Computed values

PBEsol predicts that Ta3WO8 (Immm) (at 20 GPa) has a density of states within about 0.4 eV of the Fermi level of 0.398 states/eV per atom.
vdW-DF predicts that fct CoPt has a net moment of 1.1 μB per atom. Experimentally, it has a net moment of 1.2 μB/atom.
PBEsol gives a 2D form of BiITe (strained -1% along both in-plane axes) (remark: doubtful) an electron affinity of 4.3 eV.
rSCAN gives AuNiIn8 (C222) (remark: doubtful: it includes the strain energy of another functional's geometry) an energy of formation of -0.1 eV per atom.